{"compound": "Ca7Bi2O10 (calcium bismuth oxide)", "space_group": "P2", "system": "treated as non-magnetic", "method": "DFT (r2SCAN)", "formation enthalpy [eV/atom]": -2.65}
{"compound": "CaU2O6 (calcium uranium oxide)", "space_group": "Immm", "method": "DFT (r2SCAN)", "net magnetization [μ_B/atom]": 0.00}
{"compound": "ZnTiN2", "space_group": "P63mc", "method": "hybrid DFT (HSE06)", "atomic volume [Å³/atom]": 10.6}
{"compound": "Pm3Y2S4 (promethium yttrium sulfide)", "space_group": "P-3m1", "method": "r2SCAN+rVV10", "formation enthalpy [eV/atom]": -2.08}
{"compound": "NaLi2Cl3 (sodium lithium chloride)", "space_group": "P42/mnm", "system": "compare: mixture", "method": "DFT (LDA)", "volume V calculated within the local density approximation (LDA) [Å³/atom]": 21.92, "E_f (LDA) [eV/atom]": -1.939}
{"compound": "CaMn2As2", "space_group": "I4/mmm", "method": "r2SCAN+rVV10", "formation enthalpy [eV/atom]": -0.83}
{"compound": "pyrargyrite Ag3SbS3", "space_group": "R3c", "method": "hybrid DFT (HSE06)", "theoretical bandgap [eV]": 1.46, "measured": "band gap 1.91 eV (single crystal, 300 K, optical absorption edge)"}
{"compound": "Rb2PtH6 (rubidium platinum hydride)", "space_group": "Fm-3m", "method": "r2SCAN+rVV10", "atomic volume [Å³/atom]": 16.5}
{"compound": "Hf6CoSn2", "space_group": "P-62m", "method": "DFT (r2SCAN)", "net magnetization [μ_B/atom]": 0.00}
{"compound": "Fe7NiRh intermetallic", "space_group": "P1", "method": "DFT (r2SCAN)", "net magnetization [μ_B/atom]": 2.38}
{"compound": "LuSF", "space_group": "P-3m1", "method": "DFT (PBE)", "net magnetization [μ_B/atom]": 0.00}
{"compound": "CaAu3Al2 intermetallic", "space_group": "P6/mmm", "method": "DFT (r2SCAN)", "theoretical bandgap [eV]": 0.00}
{"compound": "Lu2AgF7 (lutetium silver fluoride)", "space_group": "C2/m", "method": "hybrid DFT (HSE06)", "net magnetization [μ_B/atom]": 0.00}
{"compound": "CsCaCl3 (cesium calcium chloride)", "space_group": "P63/mmc", "method": "r2SCAN+rVV10", "atomic volume [Å³/atom]": 31.6}
{"compound": "Ta3Ni2RuSi3", "space_group": "Amm2", "method": "DFT (PBE)", "atomic volume [Å³/atom]": 14.1}
{"compound": "BiMgF7 (bismuth magnesium fluoride)", "space_group": "Imma", "method": "DFT (r2SCAN)", "formation enthalpy [eV/atom]": -2.58}
{"compound": "SrAcAsTe", "space_group": "R3m", "method": "DFT (r2SCAN)", "formation enthalpy [eV/atom]": -1.86}
{"compound": "KAcPd2O4 (potassium actinium palladium oxide)", "space_group": "P4/mmm", "method": "DFT (r2SCAN)", "theoretical bandgap [eV]": 0.00}
{"compound": "W2Cl7 (tungsten chloride)", "space_group": "P42/mmc", "method": "r2SCAN+U+rVV10", "crystal density [g/cm^3]": 4.17, "ΔE vs. competing phases [meV per atom]": 82}
{"compound": "MgMn5As4 (magnesium manganese arsenide)", "space_group": "Cm", "method": "DFT (r2SCAN)", "formation enthalpy [eV/atom]": -0.44}
{"compound": "RbLi4GaO4 (rubidium lithium gallium oxide)", "space_group": "C2221", "method": "hybrid DFT (HSE06)", "theoretical bandgap [eV]": 5.46}
{"compound": "BaZnSbF", "space_group": "P4/nmm", "method": "DFT (PBE)", "atomic volume [Å³/atom]": 24.7, "measured": "volume 24.08 Å³/atom (293 K, diffraction)"}
{"compound": "Ta2RuOsP2", "space_group": "Pmc21", "method": "DFT (r2SCAN)", "net magnetization [μ_B/atom]": 0.00}
{"compound": "PtRh2O4 (platinum rhodium oxide)", "space_group": "Pmn21", "method": "DFT (r2SCAN)", "site magnetic moment (max.) [μB]": 0.30, "magnetic polarization J [T]": 0.10, "spin polarization ratio at the Fermi energy (absolute value) [%]": 31, "energy gain of the FM state over the most stable alternative spin configuration [meV per magnetic atom]": 25}